Crystal  Symmetry  Case  Method  Remark  Result  experiment
Pt2Si  I4/mmm  substitutional iron on the platinum site (Fe_Pt), substituted fraction x = 1/16  PBEsol  -  density of states within about 0.4 eV of the Fermi level 0.281 states/eV per atom  -
TiSi5C6  P3m1  Sc substituting for Ti, 1 in 4  SCAN  -  net spin moment of the cell 1 μB; largest spin moment on one atom 0.253 μB  -
Al3InN4  P-43m  neutral Al vacancy, 32-atom cell  PBE  -  calculated widest gap near the Fermi level 1.515 eV; calculated gap between filled and empty levels 0.029 eV  -
cassiterite (SnO2)  -  (100) facet, 11.9-Å-thick slab  PBEsol  -  surface energy 1.29 J/m²  -
GeSi2O6  C2  substitutional aluminum on the silicon site (Al_Si), substituted fraction x = 1/8  vdW-DF2  doubtful: it includes the strain energy of another functional's geometry  substitution energy 1.17 eV  -
Fe3Co2Ni  Cmmm  -  PBE  -  magnetic moment 2.06 μB per atom  -
Nb  -  (001) film, approximately 12 Å thick, with Fe on the outermost Nb sites  PBEsol  doubtful  magnetic moment 0.54 μB per atom  -
W2Se3Te  C2/m  sheet, 2 monolayers  PBE+D3(BJ)  -  mean distance to the nearest neighbour 2.568 Å; height between the outermost atoms 10.15 Å; mean spacing of the layers 6.433 Å  -
B2NP(11-20) slab  R3m  5.8-Å-thick slab  PET-OMAD-S (machine-learned potential)  -  surface energy 0.38 J/m²  -
Sb2GaP2As  Cm  -  PBE+D3(BJ)  -  volume 26.7 Å³ per atom  -
9R-ZnS  -  substitutional gallium on the zinc site (Ga_Zn) (site 2 of 3), Ga doping level: 8.33%  HSE06  -  calculated widest gap near the Fermi level 2.217 eV; calculated gap between filled and empty levels 0.000 eV  undoped ZnS (β (cubic)): band gap = 3.6 eV (direct)
SiGeO4  Cmmm  (010) surface, 6.2 Å film  PBE  -  surface energy 0.69 J/m²  -
Cd2PCl(11-20) slab  P3m1  8.6-Å-thick slab  PBE  doubtful: it includes the strain energy of another functional's geometry  surface energy 0.18 J/m²  -
Bi4SSe5  Pm  sheet, 2 monolayers  r2SCAN+D3(BJ)  doubtful  electron affinity 4.95 eV  -
Si6CGe5  Cm  -  PBEsol  doubtful: it includes the strain energy of another functional's geometry  formation energy 0.17 eV per atom  -
Al5AsSb4  Cm  -  PET-OMAD-S (machine-learned potential)  -  bulk modulus 54 GPa  -
K2TiF6(10-10) slab  P-3m1  15.1-Å-thick slab  PBE  -  calculated smallest direct gap 4.790 eV  -
MnBi2Te4  R-3m  -  PBE+D3(BJ)  -  volume 30.5 Å³ per atom  volume = 31.69 Å³/atom (diffraction)
InSb(010) slab  Pmmn  11.7-Å-thick slab  PBEsol  doubtful: it includes the strain energy of another functional's geometry  surface energy 0.41 J/m²  -
HfNiSi  F-43m  (110) surface, 6.1 Å film  PET-OMat-S (machine-learned potential)  -  surface energy 2.20 J/m²  -
SiGe  P-6m2  Fe substituting for Si, 1 in 18  r²SCAN  doubtful: it includes the strain energy of another functional's geometry  substitution energy 2.16 eV  -
GeSi5N8  I-4  neutral germanium-on-silicon antisite (Ge_Si) (site 2 of 2), 28-atom supercell  r2SCAN+rVV10  -  calculated widest gap near the Fermi level 4.062 eV; calculated gap between filled and empty levels 4.062 eV  -
beta-Si3N4  -  -  mBJ  -  calculated widest gap near the Fermi level 5.791 eV; calculated gap between filled and empty levels 5.791 eV  Si3N4 (amorphous): band gap = 5.0 eV (approximate value)
CaCuF4  I4/mcm  neutral hydrogen interstitial (H_i), 24-atom supercell  r²SCAN  -  net spin moment of the cell 3 μB; largest spin moment on one atom 0.700 μB  -
Al2SeS  P-3m1  -  PBE+D3(BJ)  -  lattice constant a 3.638 Å; lattice constant c 16.03 Å; density 2.983 g/cm³; mean distance to the nearest neighbour 2.382 Å; mean spacing of the layers 8.014 Å  -
CaBi2(001) slab  Cmcm  11.3-Å-thick slab  r2SCAN+D3(BJ)  -  density of states within about 0.2 eV of the Fermi level 0.562 states/eV per atom  -
MgCdF4  Cmmm  substitutional oxygen on the fluorine site (O_F) (4-fold site), 6.25% O-doped, +1.5% (010) epitaxial strain ({110} in tetragonal indexing)  HSE06@PBE  doubtful  calculated widest gap near the Fermi level 3.600 eV  -
Ga3P2As  P3m1  -  LDA  -  calculated band gap 1.11 eV  -
Cd2HgZn2S5  Cm  substitutional chlorine on the sulfur site (Cl_S) (site 2 of 5), substituted fraction x = 1/15  PET-OMat-S (machine-learned potential)  -  substitution energy -0.05 eV  -
GaAlO3(11-20) slab  R3c  9.8-Å-thick slab  PBEsol  -  ionization energy 7.11 eV  -
Nb2VMoO6  R3  -  PET-OMat-S (machine-learned potential)  doubtful: it relaxed to a cell whose proportions differ from the given one's by over 8%  elastic constant C11 155.0 GPa; elastic constant C12 173.1 GPa; elastic constant C13 180.4 GPa; elastic constant C33 258.2 GPa; elastic constant C44 110.2 GPa; highest zone-centre vibration of the computed cell 540.0 cm⁻¹  -
IrCoCu2Al4  Cmm2  -  RPBE  -  density of states within about 0.4 eV of the Fermi level 0.110 states/eV per atom  -